Relaxed structures from a DFT study of interstitial Ag in LaAlO3 (R-3c)

They can include metastable forms and reference structures, such as a clean host or a free molecule. Learned potentials proposed many of the starting structures, and made any amorphous part.

A periodic cell (AgAl16La16O48, charge -1), relaxed in r2SCAN with forces of up to 0.22 eV/Å left:
81
Lattice="-5.3688 3.0997 8.7405 -5.3688 -3.0997 -8.7405 0 -6.1993 8.7405" pbc="T T T"
La -5.371 -3.084 -5.469
Al -2.682 -1.551 -4.303
O -5.433 -4.583 -3.369
O -4.113 -2.268 -3.348
O -6.796 -2.305 -3.19
Al -5.369 -3.037 -2.209
La -5.814 -5.958 -1.48
O -3.974 -3.875 -1.189
La -8.054 -1.556 -1.084
O -5.315 -1.559 -1.091
La -2.662 -1.558 -1.08
O -6.709 -3.817 -1.04
Al -5.299 -0.042 -0.024
Al -0.018 -0.026 0.003
Ag -4.042 -6.937 0.053
O -2.642 -3.06 1.031
O -6.695 -0.856 1.049
O -1.421 -0.78 0.989
O -6.79 -5.449 1.146
O -8.098 -3.101 1.095
La -5.368 -3.096 1.087
O -4.084 -5.106 1.243
O -9.435 -0.78 1.196
O -4.065 -0.826 1.157
O -5.64 -7.883 1.272
Al -5.395 -6.193 2.238
Al -8.048 -1.625 2.217
Al -2.654 -1.57 2.152
O -1.244 -2.312 3.148
O -3.91 -6.996 3.17
O -6.629 -2.361 3.204
La -8.035 -4.666 3.295
La -2.699 -4.665 3.25
O -9.308 -2.388 3.347
O -3.949 -2.396 3.321
La -5.27 -0.069 3.336
O -2.644 -0.009 3.283
O -6.621 -6.984 3.399
O -5.384 -4.706 3.36
O -7.98 -0.076 3.372
Al -8.032 -7.716 4.377
Al -5.387 -3.142 4.376
O -1.488 -3.808 5.338
O -8.047 -6.157 5.416
O -2.72 -6.183 5.43
O -6.801 -3.872 5.365
La -2.778 -1.486 5.403
O -4.106 0.837 5.416
La -5.391 -6.19 5.465
La -8.045 -1.571 5.48
O -5.408 -1.544 5.456
O -9.51 -3.866 5.557
O -4.143 -3.915 5.551
O -6.804 0.761 5.593
Al -8.04 -4.653 6.538
Al -2.746 -4.689 6.528
Al -5.391 0.014 6.588
O -9.328 -5.7 7.54
O -7.798 -2.984 7.485
O -6.624 -5.41 7.613
O -1.273 -5.36 7.554
O -2.761 -3.095 7.647
O -3.975 -0.73 7.58
O -3.936 -5.494 7.703
La -5.376 -3.086 7.654
O -6.62 -0.778 7.749
O -5.384 1.515 7.703
Al -8.021 -1.518 8.741
Al -2.741 -1.518 8.767
O -5.28 -4.665 9.841
La -2.678 -4.665 9.835
O -4.113 -2.262 9.777
La -5.374 0.006 9.815
O -6.777 -2.399 9.925
La -7.586 -4.927 10.199
Al -5.304 -3.067 10.956
O -3.906 -3.829 11.948
O -5.34 -1.568 12.044
O -6.566 -3.945 12.138
Al -5.369 -0.003 13.038
La -5.354 -3.088 14.241

A periodic cell (AgAl16La16O48, atomic moments summing to 0.7 μB), relaxed in r2SCAN with forces of up to 0.28 eV/Å left:
81
Lattice="-5.3688 3.0997 8.7405 -5.3688 -3.0997 -8.7405 0 -6.1993 8.7405" pbc="T T T"
La -5.368 -3.078 -5.45
O -5.497 -4.478 -3.483
O -6.663 -2.227 -3.265
O -3.944 -2.256 -3.172
Al -5.394 -3.041 -2.171
O -6.755 -3.973 -1.168
La -2.69 -1.564 -1.069
La -8.031 -1.515 -1.079
O -5.484 -1.574 -1.024
O -4.069 -3.672 -0.884
La -5.79 -6.43 -0.76
Al -2.651 -4.619 0.053
O -7.978 -3.03 1.009
O -2.545 -3.034 1.04
O -5.303 -7.735 1.112
O -6.71 -5.385 1.144
La -5.372 -3.087 1.099
O -9.368 -0.763 1.06
O -3.995 -0.757 1.077
O -3.995 -5.344 1.219
O -6.686 -0.68 1.153
O -1.308 -0.692 1.231
Al -8.058 -1.541 2.117
Al -2.664 -1.572 2.204
Al -5.367 -6.185 2.265
O -6.767 -7.051 3.199
O -9.397 -2.377 3.203
O -6.665 -2.357 3.2
O -4.024 -2.447 3.171
O -8.129 0.054 3.231
La -5.299 0.057 3.215
La -8.048 -4.63 3.309
La -2.665 -4.632 3.279
O -1.383 -2.391 3.29
O -4.086 -6.97 3.351
O -5.454 -4.713 3.394
O -2.756 -0.057 3.391
Al -0.027 -3.1 4.346
Al -8.038 -7.726 4.418
Al -2.688 -7.655 4.362
Al -5.299 -3.13 4.361
La -7.529 -1.241 5.086
O -9.382 -4.065 5.317
O -7.925 -6.137 5.41
O -2.596 -6.117 5.401
O -5.182 -1.461 5.371
O -6.599 0.91 5.42
La -5.378 -6.201 5.494
O -3.982 -3.836 5.463
La -2.65 -1.54 5.474
O -1.305 -3.784 5.627
O -6.668 -3.738 5.557
O -3.942 0.896 5.629
Ag -9.335 -2.265 6.512
Al -8.027 -4.674 6.57
Al -2.738 -4.671 6.557
Al -5.297 0.052 6.604
O -6.744 -0.834 7.509
O -9.459 -5.485 7.573
O -6.736 -5.472 7.65
O -4.08 -5.518 7.552
O -1.427 -5.479 7.736
La -5.403 -3.078 7.661
O -4.072 -0.804 7.705
O -2.812 -3.181 7.797
O -5.463 1.494 7.76
O -7.965 -3.248 7.89
Al -5.385 -6.196 8.724
Al -2.734 -1.514 8.779
Al -5.371 3.047 8.777
La -8.053 -4.65 9.849
O -5.302 -4.573 9.763
O -6.645 -2.231 9.829
La -2.786 -4.706 9.944
La -5.379 0.002 9.869
O -3.991 -2.217 9.984
Al -5.385 -3.053 10.941
O -6.775 -3.886 11.904
O -4.075 -3.884 12.078
O -5.489 -1.582 12.097
La -5.355 -3.073 14.205

A periodic cell (AgAl16La16O48, charge +2, atomic moments summing to 0.9 μB), relaxed in r2SCAN with forces of up to 0.11 eV/Å left:
81
Lattice="-5.3688 3.0997 8.7405 -5.3688 -3.0997 -8.7405 0 -6.1993 8.7405" pbc="T T T"
La -5.362 -3.099 -5.476
Al -5.409 -6.164 -4.314
O -4.113 -2.27 -3.359
O -5.464 -4.606 -3.328
O -6.807 -2.323 -3.138
Al -5.383 -3.115 -2.19
O -3.964 -3.912 -1.241
La -2.78 -1.487 -1.199
La -5.368 -6.188 -1.105
La -8.052 -1.525 -1.105
O -6.613 -3.93 -1.027
O -5.293 -1.571 -1.049
Al -8.01 -4.66 -0.064
Al -5.369 -9.22 -0.027
Al -2.746 -4.673 -0.026
O -8.004 -2.991 0.949
O -5.455 -7.706 1.048
O -4.122 -5.361 1.017
O -2.814 -3.022 0.986
O -6.8 -0.701 1.023
O -1.488 -0.69 0.956
La -5.381 -3.09 1.091
O -9.515 -0.764 1.195
O -4.143 -0.722 1.237
O -6.795 -5.389 1.253
Al -5.308 -6.224 2.161
Ag -9.392 -3.861 2.182
Al -8.013 -1.472 2.181
Al -2.744 -1.504 2.203
O -3.906 -7.002 3.125
O -1.257 -2.337 3.11
O -6.628 -2.379 3.168
La -2.67 -4.636 3.273
O -3.931 -2.367 3.346
O -7.966 -0.019 3.315
La -5.377 0.015 3.274
O -2.595 -0.022 3.314
O -6.564 -7.038 3.409
O -5.238 -4.704 3.375
O -9.317 -2.229 3.432
La -7.591 -4.913 3.618
Al -5.307 -3.056 4.39
Al -2.683 1.49 4.391
O -2.758 -6.153 5.412
O -1.437 -3.797 5.389
O -5.432 -1.494 5.389
O -4.118 0.82 5.363
O -8.089 -6.209 5.499
O -6.725 -3.822 5.481
La -8.035 -1.535 5.476
La -2.686 -1.538 5.468
O -6.803 0.815 5.549
La -5.272 -6.24 5.56
O -9.454 -3.851 5.572
O -4.087 -3.816 5.604
Al -5.367 0.01 6.478
Al -8.055 -4.637 6.625
Al -2.667 -4.611 6.553
O -1.244 -5.404 7.502
O -3.966 -0.773 7.531
O -6.618 -5.44 7.555
La -5.384 -3.089 7.629
O -6.698 -0.806 7.623
O -5.33 1.581 7.605
O -3.937 -5.457 7.721
O -9.302 -5.447 7.741
O -7.989 -3.135 7.715
O -2.59 -3.118 7.691
Al -5.379 -6.181 8.766
La -5.83 0.282 9.486
O -4.102 -2.391 9.673
La -8.042 -4.642 9.832
O -5.451 -4.605 9.79
La -2.685 -4.623 9.835
O -6.794 -2.247 9.937
Al -5.403 -3.15 10.923
O -3.903 -3.864 11.908
O -6.616 -3.923 12.082
O -5.412 -1.633 12.155
Al -8.04 -4.642 13.077
La -5.367 -3.101 14.21

A periodic cell (AgAl40La40O120, charge +2, atomic moments summing to 0.9 μB), relaxed in r2SCAN:
201
Lattice="-2.6844 -4.6495 13.1107 8.0532 7.7492 8.7405 -13.4219 1.5498 4.3702" pbc="T T T"
Al -0.003 -0.001 0.003
O 1.449 2.42 3.219
La -5.349 0.018 3.281
O -2.759 -0.007 3.296
La 0.007 0.001 3.277
O -1.23 2.206 3.322
Al -8.052 1.545 4.363
Al -2.679 1.553 4.359
O -9.505 0.861 5.394
O -4.133 0.907 5.417
O 1.234 0.875 5.393
La -5.385 3.096 5.44
O -2.594 3.109 5.431
La 0.007 3.092 5.434
La -2.664 -1.533 5.468
O -6.822 0.67 5.526
O -1.451 0.683 5.527
O 2.758 3.101 5.455
Al -5.368 0 6.555
Al 0.008 0.006 6.551
Al 2.678 4.647 6.561
O -9.285 -0.683 7.583
O -3.913 -0.67 7.585
O -10.802 1.542 7.646
La -8.074 1.534 7.643
La -2.702 1.541 7.607
O -0.042 1.552 7.623
O -3.997 3.777 7.616
O -6.637 3.949 7.56
O -1.267 3.994 7.595
O 4.132 3.974 7.59
O -6.602 -0.907 7.694
O -1.23 -0.861 7.716
O -5.46 1.523 7.663
O 1.46 3.749 7.692
O -9.293 3.756 7.71
O 2.591 6.186 7.674
La 5.351 6.209 7.664
Al -2.684 -1.545 8.747
Al -10.741 3.091 8.738
Al -5.444 3.056 8.711
Al 0.046 3.072 8.667
Al -8.056 -1.553 8.751
La -3.138 4.935 9.469
O -1.444 2.269 9.668
O -4.137 -2.217 9.786
O -13.355 0.008 9.835
La -10.741 0 9.835
O -7.976 0.007 9.816
La -5.387 -0.017 9.828
O -2.629 -0.017 9.838
La 0.003 -0.003 9.835
O -6.84 2.429 9.773
La -8.078 4.649 9.835
La 2.72 4.647 9.834
O -5.422 4.68 9.779
O 0.16 4.713 9.751
O 1.242 7.114 9.791
O 6.599 7.088 9.78
O -1.447 -2.416 9.902
O -9.513 2.22 9.9
O 1.247 2.237 9.935
O -4.141 2.264 9.884
O -1.475 6.865 9.871
O 3.917 6.876 9.903
Al -5.375 -3.1 10.933
Al -8.058 1.542 10.919
Al -2.728 1.469 10.923
Ag -1.341 3.875 10.925
Al 5.375 6.208 10.932
Al 0.047 6.281 10.928
Al -5.443 6.235 10.954
O -6.599 0.874 11.948
O -3.929 5.513 11.915
O -3.92 -3.773 11.962
O -10.819 -1.552 12.029
La -8.052 -1.55 12.02
O -5.458 -1.567 12.038
La -2.688 -1.579 12.023
O -0.065 -1.561 12.026
La -13.411 -1.515 12.013
O -11.966 0.877 11.955
O -1.208 0.885 11.98
La -10.716 3.085 12
O -8.121 3.094 12.019
La -5.401 3.104 12.016
O 1.459 5.486 11.966
O -5.448 7.752 12.026
La -2.686 7.752 12.016
O -0.053 7.767 12.013
O -3.924 0.636 12.06
O -9.283 0.662 12.071
O 1.498 0.661 12.122
O -2.842 3.037 12.1
O 2.74 3.069 12.072
O -6.613 5.317 12.08
O 4.159 5.32 12.078
O -1.238 5.481 12.183
La 0.456 2.814 12.381
Al -0.001 -0.081 13.144
Al -10.733 0.001 13.107
Al -5.366 -0.005 13.104
Al -8.052 4.65 13.111
Al 2.762 4.693 13.139
Al -2.728 4.677 13.183
O -9.491 3.982 14.141
La -10.733 -3.071 14.198
O -7.962 -3.082 14.184
La -5.367 -3.099 14.203
O -2.601 -3.097 14.192
O -12.183 -0.663 14.152
O -1.45 -0.673 14.157
O -6.812 -0.648 14.154
O -10.657 1.548 14.195
La -8.034 1.541 14.185
La -2.682 1.533 14.224
O -5.274 1.564 14.177
O -4.142 4 14.159
O 1.315 3.972 14.235
O -7.982 6.206 14.201
La -5.388 6.213 14.221
O -2.64 6.197 14.227
La 0.02 6.208 14.243
O 2.777 6.226 14.188
O -9.499 -0.876 14.259
O -4.129 -0.876 14.262
O 0.131 1.5 14.282
La 2.797 1.515 14.303
O -6.815 3.775 14.261
O -1.416 3.755 14.255
O 3.954 3.8 14.291
O -4.139 8.422 14.266
Al -2.682 -1.559 15.294
Al -13.421 -1.55 15.296
Al -8.045 -1.549 15.288
Al -10.661 3.064 15.266
Al -5.361 3.102 15.29
Al -2.69 7.743 15.3
Al -0.001 3.098 15.387
O -11.973 -2.234 16.319
O -6.6 -2.23 16.318
O -9.25 2.402 16.305
O -3.906 2.432 16.318
O -6.591 7.08 16.322
O -14.659 -2.437 16.439
O -9.283 -2.432 16.435
La -10.722 -0.026 16.381
O -8.134 -0.018 16.39
La -5.36 -0.005 16.359
O -2.76 -0.01 16.395
La -0.003 -0.019 16.412
O -6.586 2.214 16.43
O 1.456 2.429 16.369
O -5.44 4.648 16.397
O -0.088 4.64 16.42
La -8.027 4.651 16.387
La -2.69 4.656 16.416
La 2.702 4.654 16.411
O 5.303 4.655 16.412
O -1.231 2.201 16.459
O -3.917 6.874 16.458
Al -8.03 1.537 17.441
Al -2.683 1.55 17.481
Al 2.663 1.563 17.52
Al -5.364 6.208 17.483
O -10.67 -1.556 18.549
O -9.497 0.884 18.526
O -4.136 0.9 18.503
O 1.219 0.886 18.532
O -6.811 5.542 18.511
O -1.453 5.545 18.529
La -13.432 -1.585 18.578
O -12.191 0.634 18.646
O -6.823 0.671 18.592
O -1.462 0.668 18.644
O -7.989 3.102 18.568
La -5.365 3.12 18.551
O -2.607 3.11 18.567
La -0.007 3.104 18.603
O 2.767 3.118 18.571
O -4.131 5.33 18.633
O 1.232 5.33 18.645
Al -5.366 0.002 19.574
Al -10.762 -0.037 19.662
Al -8.027 4.687 19.67
Al -2.685 4.659 19.668
La -8.164 1.585 20.658
O -5.497 1.6 20.679
La -2.685 1.568 20.737
O -6.598 4.016 20.686
O -1.236 3.976 20.699
O -10.8 1.548 20.763
O 1.445 3.748 20.808
O -9.292 3.766 20.806
O -3.916 3.773 20.805
Al -5.365 3.181 21.818
Al -0.001 3.106 21.858
O -6.864 2.439 22.84
La -8.065 4.677 22.949
O -5.302 4.661 22.936
O -9.538 2.249 23.026

A periodic cell (AgAl16La16O48, charge +3), relaxed in HSE06:
81
Lattice="-5.3688 3.0997 8.7405 -5.3688 -3.0997 -8.7405 0 -6.1993 8.7405" pbc="T T T"
La -5.346 -3.102 -5.453
Al -5.378 -6.177 -4.36
Al -8.03 -1.57 -4.364
O -5.294 -4.607 -3.315
O -4.098 -2.172 -3.29
O -6.813 -2.382 -3.164
Al -5.414 -3.127 -2.254
La -2.204 -1.24 -1.458
O -3.916 -3.845 -1.189
La -5.362 -6.201 -1.083
La -8.078 -1.551 -1.083
O -5.45 -1.568 -1.057
O -6.593 -4.006 -1.001
Ag -4.018 -2.323 0.008
O -5.316 -7.696 1.036
O -1.447 -0.641 1.017
O -4.161 -5.269 1.076
O -8.107 -3.077 1.082
O -2.588 -3.079 1.075
O -6.812 -0.669 1.068
O -9.508 -0.814 1.205
O -4.124 -0.803 1.206
O -6.884 -5.507 1.253
La -5.836 -3.409 1.476
Al -5.364 -6.27 2.22
Al -8.108 -1.508 2.215
Al -2.626 -1.52 2.271
O -3.913 -6.905 3.191
O -1.226 -2.265 3.181
O -6.586 -7.153 3.336
La -2.677 -4.652 3.295
O -3.94 -2.476 3.308
O -9.314 -2.436 3.34
O -6.68 -2.249 3.301
O -8.131 -0.023 3.327
La -5.385 0.007 3.322
O -2.744 -0.041 3.331
La -8.169 -4.688 3.386
O -5.481 -4.722 3.398
Al -5.358 -3.101 4.453
O -7.998 -6.157 5.415
O -2.559 -6.125 5.359
O -1.455 -3.692 5.421
La -8.021 -1.554 5.435
O -5.278 -1.525 5.43
O -4.093 0.888 5.418
La -5.364 -6.193 5.463
O -6.81 -3.733 5.475
La -2.695 -1.545 5.471
O -6.727 0.702 5.456
O -9.493 -3.937 5.556
O -4.127 -3.942 5.566
Al -2.676 -4.577 6.537
Al -5.3 -0.04 6.542
Al -8.031 -4.641 6.587
O -1.156 -5.34 7.503
O -6.583 -5.369 7.558
La -5.358 -3.09 7.646
O -3.902 -0.734 7.553
O -3.877 -5.58 7.682
O -9.24 -5.54 7.721
O -2.724 -3.151 7.722
O -8.114 -3.132 7.713
O -6.596 -0.879 7.689
O -5.301 1.529 7.675
Al -5.408 -6.108 8.744
Al -2.74 -1.589 8.723
Al -10.668 -6.158 8.774
Al -8 -1.638 8.754
O -5.294 -4.615 9.785
La -2.679 -4.646 9.841
O -4.168 -2.207 9.777
La -5.329 0.003 9.841
La -8.05 -4.659 9.85
O -6.825 -2.378 9.939
Al -5.377 -3.106 10.911
O -3.916 -3.81 11.944
O -6.6 -4.014 12.021
O -5.412 -1.59 12.083
Al -8.05 -4.646 13.045
La -5.24 -3.06 14.112

A periodic cell (AgAl16La16O48, charge +2, net moment 1 μB), relaxed in HSE06:
81
Lattice="-5.3688 3.0997 8.7405 -5.3688 -3.0997 -8.7405 0 -6.1993 8.7405" pbc="T T T"
La -5.362 -3.107 -5.443
Al -5.381 -6.172 -4.359
Al -8.027 -1.575 -4.364
O -5.314 -4.6 -3.331
O -4.095 -2.172 -3.292
O -6.817 -2.401 -3.182
Al -5.401 -3.121 -2.235
La -2.223 -1.253 -1.445
O -3.918 -3.933 -1.245
La -5.347 -6.182 -1.087
La -8.056 -1.556 -1.081
O -5.525 -1.523 -1.117
O -6.596 -4.008 -0.998
Ag -4.019 -2.324 0.009
O -5.315 -7.693 1.032
O -1.444 -0.639 1.014
O -4.166 -5.27 1.079
O -8.097 -3.077 1.084
O -2.514 -3.125 1.135
O -6.817 -0.665 1.074
O -9.511 -0.818 1.208
O -6.881 -5.502 1.255
O -4.122 -0.715 1.263
La -5.817 -3.394 1.462
Al -5.366 -6.267 2.221
Al -8.108 -1.511 2.216
Al -2.638 -1.527 2.252
O -3.909 -6.904 3.189
O -1.221 -2.245 3.198
O -6.585 -7.148 3.338
La -2.679 -4.642 3.274
O -3.944 -2.475 3.311
O -9.31 -2.446 3.34
O -6.677 -2.253 3.294
O -8.132 -0.027 3.332
La -5.372 -0.001 3.304
O -2.725 -0.047 3.348
La -8.159 -4.688 3.379
O -5.482 -4.718 3.394
Al -5.361 -3.102 4.452
O -7.992 -6.159 5.417
O -2.557 -6.128 5.363
O -1.455 -3.698 5.419
O -5.277 -1.521 5.426
O -4.097 0.896 5.418
La -5.36 -6.204 5.484
O -6.815 -3.73 5.47
La -8.037 -1.548 5.453
La -2.677 -1.542 5.461
O -6.73 0.705 5.463
O -9.495 -3.937 5.558
O -4.132 -3.943 5.569
Al -2.674 -4.58 6.536
Al -5.3 -0.037 6.542
Al -8.029 -4.639 6.592
O -1.157 -5.345 7.502
O -3.897 -0.731 7.55
O -6.582 -5.343 7.565
O -3.873 -5.578 7.678
O -9.241 -5.549 7.716
O -8.101 -3.15 7.731
O -2.725 -3.154 7.726
La -5.37 -3.095 7.658
O -6.592 -0.883 7.683
O -5.311 1.529 7.673
Al -5.399 -6.129 8.746
Al -2.74 -1.587 8.726
Al -10.668 -6.16 8.771
Al -8.01 -1.618 8.752
La -8.036 -4.653 9.84
La -2.694 -4.665 9.843
O -5.307 -4.597 9.766
O -4.167 -2.197 9.783
La -5.352 0.009 9.839
O -6.826 -2.404 9.932
Al -5.379 -3.108 10.906
O -3.915 -3.811 11.94
O -6.594 -4.017 12.027
O -5.417 -1.589 12.081
Al -8.048 -4.646 13.046
La -5.249 -3.059 14.119

A periodic cell (AgAl16La16O48, charge +1), relaxed in HSE06 with forces of up to 0.31 eV/Å left:
81
Lattice="-5.3688 3.0997 8.7405 -5.3688 -3.0997 -8.7405 0 -6.1993 8.7405" pbc="T T T"
La -5.384 -3.113 -5.455
O -5.351 -4.596 -3.369
O -4.107 -2.176 -3.316
O -6.839 -2.423 -3.21
Al -5.401 -3.117 -2.234
La -2.27 -1.278 -1.441
O -3.934 -4.03 -1.324
O -5.607 -1.484 -1.196
La -5.345 -6.173 -1.106
La -8.054 -1.56 -1.109
O -6.611 -4.016 -1.017
Ag -4.036 -2.322 0.005
O -5.335 -7.692 1.003
O -1.456 -0.646 0.998
O -4.186 -5.274 1.06
O -8.107 -3.075 1.056
O -6.832 -0.664 1.057
O -6.899 -5.494 1.244
O -2.455 -3.176 1.175
O -9.53 -0.821 1.194
O -4.128 -0.605 1.306
La -5.807 -3.39 1.414
Al -5.381 -6.271 2.201
Al -8.122 -1.516 2.196
Al -2.662 -1.537 2.218
O -3.917 -6.905 3.163
La -2.689 -4.636 3.233
O -1.23 -2.234 3.194
O -6.597 -7.151 3.318
O -9.323 -2.455 3.32
O -3.964 -2.479 3.286
O -6.687 -2.266 3.261
O -8.144 -0.037 3.32
La -5.375 -0.01 3.279
La -8.172 -4.69 3.356
O -5.499 -4.719 3.37
O -2.711 -0.063 3.353
Al -5.376 -3.107 4.43
Al -0.029 -3.074 4.362
Al -2.67 1.515 4.357
O -2.57 -6.139 5.348
O -8.007 -6.16 5.391
O -6.835 -3.731 5.447
O -1.468 -3.708 5.403
La -8.063 -1.549 5.441
O -5.293 -1.52 5.397
La -2.683 -1.545 5.435
O -4.117 0.9 5.397
La -5.382 -6.219 5.483
O -4.149 -3.951 5.55
O -9.511 -3.935 5.545
O -6.753 0.705 5.457
Al -2.688 -4.588 6.517
Al -5.315 -0.041 6.522
Al -8.042 -4.644 6.576
O -1.176 -5.367 7.477
O -6.596 -5.327 7.548
O -3.906 -0.736 7.522
La -5.39 -3.106 7.642
O -9.26 -5.562 7.69
O -3.887 -5.584 7.652
O -8.103 -3.177 7.733
O -2.738 -3.165 7.715
O -6.601 -0.897 7.66
O -5.335 1.517 7.661
Al -5.404 -6.151 8.727
Al -8.034 -1.603 8.73
Al -2.755 -1.591 8.707
Al -10.686 -6.167 8.751
O -5.341 -4.576 9.718
La -8.048 -4.653 9.813
La -2.724 -4.686 9.821
O -4.182 -2.194 9.764
La -5.382 0.004 9.827
O -6.848 -2.434 9.91
Al -5.397 -3.114 10.88
O -3.924 -3.824 11.908
O -6.6 -4.027 12.011
O -5.431 -1.598 12.065
Al -8.06 -4.649 13.025
La -5.27 -3.069 14.103

A periodic cell (AgAl16La16O48, net moment 1 μB), relaxed in HSE06:
81
Lattice="-5.3688 3.0997 8.7405 -5.3688 -3.0997 -8.7405 0 -6.1993 8.7405" pbc="T T T"
La -5.386 -3.12 -5.454
O -5.361 -4.598 -3.358
O -4.101 -2.189 -3.316
O -6.83 -2.431 -3.224
Al -5.402 -3.117 -2.23
La -2.248 -1.264 -1.455
O -3.944 -4.04 -1.319
O -5.608 -1.474 -1.212
La -5.351 -6.173 -1.103
La -8.055 -1.562 -1.106
O -6.627 -4.002 -1.02
Ag -4.052 -2.336 0.007
O -5.314 -7.714 1.029
O -1.445 -0.655 0.996
O -4.173 -5.297 1.065
O -8.149 -3.077 1.054
O -6.828 -0.681 1.058
O -6.883 -5.539 1.197
O -2.455 -3.181 1.184
O -9.522 -0.816 1.187
O -4.118 -0.606 1.294
La -5.854 -3.415 1.457
Al -5.375 -6.28 2.203
Al -8.126 -1.513 2.198
Al -2.666 -1.539 2.21
O -3.92 -6.915 3.17
La -2.692 -4.639 3.237
O -1.242 -2.227 3.204
O -6.599 -7.152 3.317
O -3.968 -2.466 3.293
O -9.339 -2.42 3.326
O -6.697 -2.235 3.298
O -2.709 -0.06 3.34
O -8.144 -0.022 3.304
La -5.377 -0.013 3.273
La -8.168 -4.692 3.353
O -5.475 -4.737 3.389
Al -5.375 -3.106 4.435
Al -0.03 -3.067 4.362
Al -2.667 1.512 4.354
O -2.582 -6.132 5.343
O -7.988 -6.183 5.425
O -1.462 -3.715 5.399
La -8.061 -1.547 5.441
O -5.287 -1.528 5.412
La -2.677 -1.543 5.434
O -6.747 0.69 5.438
O -4.106 0.878 5.39
La -5.382 -6.215 5.477
O -4.141 -3.942 5.546
O -6.817 -3.737 5.466
O -9.501 -3.907 5.553
Al -2.689 -4.584 6.514
Al -5.314 -0.04 6.52
Al -8.039 -4.64 6.58
O -1.187 -5.339 7.508
O -3.915 -0.737 7.523
O -6.602 -5.322 7.567
La -5.396 -3.106 7.644
O -3.895 -5.566 7.651
O -9.26 -5.541 7.698
O -8.094 -3.168 7.728
O -2.753 -3.146 7.683
O -6.608 -0.88 7.66
O -5.312 1.524 7.655
Al -5.4 -6.157 8.727
Al -8.039 -1.599 8.732
Al -2.761 -1.594 8.699
Al -10.68 -6.165 8.753
O -5.347 -4.589 9.73
O -4.183 -2.22 9.747
La -8.04 -4.652 9.813
La -2.72 -4.68 9.821
La -5.377 0.004 9.827
O -6.839 -2.436 9.893
Al -5.396 -3.116 10.876
O -3.931 -3.848 11.9
O -6.609 -4.015 12.005
O -5.446 -1.572 12.029
Al -8.059 -4.649 13.027
La -5.251 -3.049 14.091

A periodic cell (AgAl16La16O48, charge -1), relaxed in HSE06 with forces of up to 0.28 eV/Å left:
81
Lattice="-5.3688 3.0997 8.7405 -5.3688 -3.0997 -8.7405 0 -6.1993 8.7405" pbc="T T T"
La -5.212 -3.095 -5.546
Al -7.949 -1.639 -4.23
O -6.039 -1.998 -3.805
O -5.36 -4.562 -3.239
Ag -3.869 -2.586 -2.773
O -7.73 -2.813 -2.685
Al -6.052 -3.063 -2.268
La -5.262 -6.103 -1.084
O -5.663 -1.603 -1.13
O -6.609 -4.116 -0.962
La -8.156 -1.422 -0.96
O -3.971 -3.819 -0.887
La -2.436 -1.409 -0.848
Al -8.034 -4.652 0.008
Al -5.328 -0.018 -0.029
O -6.654 -5.521 1.016
La -5.321 -3.108 1.002
O -3.974 -0.884 1.022
O -5.111 -7.714 1.101
O -7.891 -3.096 1.144
O -2.395 -3.066 1.124
O -9.365 -0.839 1.063
O -6.656 -0.704 1.111
O -3.905 -5.343 1.173
O -1.279 -0.623 1.202
Al -5.306 -6.174 2.172
Al -7.959 -1.53 2.199
Al -2.614 -1.532 2.235
O -6.771 -6.914 3.08
O -8.043 0.083 3.147
La -2.608 -4.655 3.234
O -5.442 -4.617 3.227
O -3.95 -2.416 3.217
O -3.935 -6.833 3.32
La -7.968 -4.725 3.264
O -9.326 -2.308 3.287
O -1.282 -2.26 3.338
O -6.628 -2.219 3.343
O -2.773 -0.002 3.33
La -5.299 0.067 3.3
Al -5.293 -3.126 4.313
Al -10.678 -3.042 4.394
O -6.683 0.618 5.345
O -4.341 1.057 5.309
La -5.276 -6.125 5.438
O -2.347 -6.118 5.39
O -3.929 -3.978 5.356
O -9.297 -3.899 5.402
La -2.728 -1.799 5.386
La -7.806 -1.726 5.414
O -7.875 -6.225 5.51
O -6.606 -3.857 5.496
O -5.196 -1.598 5.478
O -1.237 -3.763 5.593
Al -5.336 0.036 6.528
Al -7.981 -4.658 6.563
Al -2.604 -4.677 6.572
O -3.978 -5.607 7.528
O -9.35 -5.441 7.608
O -8.08 -3.076 7.617
O -6.656 -0.825 7.576
O -6.661 -5.293 7.741
La -5.316 -3.078 7.68
O -2.875 -3.142 7.665
O -5.432 1.602 7.687
O -1.304 -5.319 7.767
O -4.071 -0.69 7.785
Al -7.96 -1.508 8.733
Al -10.673 -6.112 8.768
La -7.962 -4.605 9.833
O -5.136 -4.641 9.803
O -6.612 -2.388 9.755
La -2.619 -4.584 9.91
O -3.962 -2.221 9.906
La -5.274 -0.011 9.872
Al -5.279 -3.078 10.918
O -6.613 -3.911 11.909
O -3.945 -3.728 12.022
O -5.437 -1.503 12.02
Al -7.897 -4.58 13.042
La -5.287 -3.041 14.161
